Computed values

Compound; Symmetry; Method; Result; experiment
orthorhombic lutetium molybdenum oxide (LuMoO₃); Pnma, No. 62; HSE06; "calculated minimum vertical gap between the valence and conduction bands 2.81 eV; calculated SOC-corrected band gap 2.79 eV"; -
trigonal potassium palladium sulfide (K₄Pd₃S₂); P-3m1, No. 164; HSE06; "calculated minimum vertical gap between the valence and conduction bands 0.32 eV; calculated SOC-corrected band gap 0.32 eV"; -
monoclinic Ge₄SiS₆; Cc, No. 9; HSE06; calculated minimum vertical gap between the valence and conduction bands 2.35 eV; -
perovskite cadmium metatitanate; Pnma, No. 62; HSE06; calculated minimum vertical gap between the valence and conduction bands 3.73 eV; band gap = 2.8 eV (powder, diffuse reflectance)
triclinic lithium gold molybdenum oxide (Li₁₁AuMo₆O₂₄); P1, No. 1; HSE06; "calculated minimum vertical gap between the valence and conduction bands 4.54 eV; calculated SOC-corrected band gap 4.33 eV; density ρ 3.47 g cm⁻³; formation energy with respect to competing phases 29 meV/atom"; -
monoclinic Cu₇Ta₂Nb₃VO₁₈; C2/m, No. 12; r²SCAN; calculated minimum vertical gap between the valence and conduction bands 0.20 eV; -
beta-trilithium nitride; -; HSE06; "calculated minimum vertical gap between the valence and conduction bands 3.34 eV; density ρ 1.74 g cm⁻³; formation energy with respect to competing phases -261 meV/atom"; Li3N (P6/mmm): density = 1.28 g/cm³
Be3CdPo4; I-42m; HSE06; "calculated minimum vertical gap between the valence and conduction bands 1.61 eV; calculated SOC-corrected band gap 0.78 eV"; -
Be2TiN2; P63/mmc; r2SCANh; "calculated minimum vertical gap between the valence and conduction bands 1.77 eV; density ρ 4.16 g cm⁻³; formation energy with respect to competing phases 74 meV/atom"; -
hexagonal InTaW₈Se₆S₁₂; P6₃/mmc, No. 194; HSE06; calculated minimum vertical gap between the valence and conduction bands 1.99 eV; -
tetragonal magnesium aluminum carbide (MgAl₂C₂); P4₂/nmc, No. 137; HSEsol; "calculated minimum vertical gap between the valence and conduction bands 1.49 eV; density ρ 2.84 g cm⁻³; formation energy with respect to competing phases 76 meV/atom"; -
tetragonal hafnium zinc arsenide (HfZnAs₂); I-42d, No. 122; HSE06; calculated minimum vertical gap between the valence and conduction bands 1.99 eV; -
RaTcO3; P63/mmc; HSE06; calculated minimum vertical gap between the valence and conduction bands 3.15 eV; -
triclinic magnesium chromate(VI) (MgCrO₄); P-1, No. 2; r²SCAN; calculated minimum vertical gap between the valence and conduction bands 2.85 eV; -
trigonal yttrium indium phosphide (YInP₂); P3m1, No. 156; HSE06; "calculated minimum vertical gap between the valence and conduction bands 1.62 eV; calculated SOC-corrected band gap 1.31 eV"; -
triclinic lithium aluminum tin sulfide (LiAlSn₂S₄); P-1, No. 2; HSE06+D3; "calculated minimum vertical gap between the valence and conduction bands 2.32 eV; calculated SOC-corrected band gap 2.23 eV; density ρ 3.87 g cm⁻³; formation energy with respect to competing phases 72 meV/atom"; -
orthorhombic ordered Ba₀.₅Ca₀.₅Ga₂O₄; Imm2, No. 44; HSE06; "calculated minimum vertical gap between the valence and conduction bands 4.89 eV; calculated SOC-corrected band gap 4.89 eV"; -
triclinic lithium indium vanadium oxide (Li₃InV₂O₈); P1, No. 1; r²SCAN; calculated minimum vertical gap between the valence and conduction bands 3.17 eV; -
tetragonal MgIn₂GeN₄; I-42m, No. 121; HSE06; "calculated minimum vertical gap between the valence and conduction bands 1.95 eV; calculated SOC-corrected band gap 1.94 eV"; -
RbKSi2; P23; HSE06; calculated minimum vertical gap between the valence and conduction bands 1.76 eV; -
monoclinic NaCaHO; Pm, No. 6; r²SCAN; calculated minimum vertical gap between the valence and conduction bands 4.10 eV; -
Mg2ZnO3; C2/m; HSE06; calculated minimum vertical gap between the valence and conduction bands 5.39 eV; -
triclinic ordered CuIn₀.₅Al₀.₅Se₀.₅S₁.₅; P1, No. 1; HSE06; calculated minimum vertical gap between the valence and conduction bands 1.91 eV; -
hexagonal yttrium niobium oxide (YNb₃O₆); P6₃22, No. 182; r²SCAN; calculated minimum vertical gap between the valence and conduction bands 1.67 eV; -
triclinic LiYHf₅Zr₁₀O₃₀; P1, No. 1; r²SCAN; calculated minimum vertical gap between the valence and conduction bands 0.93 eV; -
trigonal Be₄PoSe₃; P3m1, No. 156; HSE06; "calculated minimum vertical gap between the valence and conduction bands 2.45 eV; calculated SOC-corrected band gap 0.94 eV"; -
monoclinic AgZn₃Pd(PO₄)₃; C2/c, No. 15; r2SCAN+rVV10; calculated minimum vertical gap between the valence and conduction bands 1.40 eV; -
Cu4Mo5O17; P-1; HSE06; "calculated minimum vertical gap between the valence and conduction bands 1.70 eV; calculated SOC-corrected band gap 1.66 eV"; -
Ti(CO3)2; Pa-3; HSE06; calculated minimum vertical gap between the valence and conduction bands 3.84 eV; -
PtAsP; P213; HSE06; "calculated minimum vertical gap between the valence and conduction bands 1.79 eV; calculated SOC-corrected band gap 1.11 eV"; -
wurtzite LiF; P63mc; HSE06; calculated minimum vertical gap between the valence and conduction bands 10.02 eV; LiF (rock salt, Fm-3m): band gap = 13.7 eV (mostly low-temperature values)
SnSeS; Pnma; HSE06; calculated minimum vertical gap between the valence and conduction bands 0.87 eV; -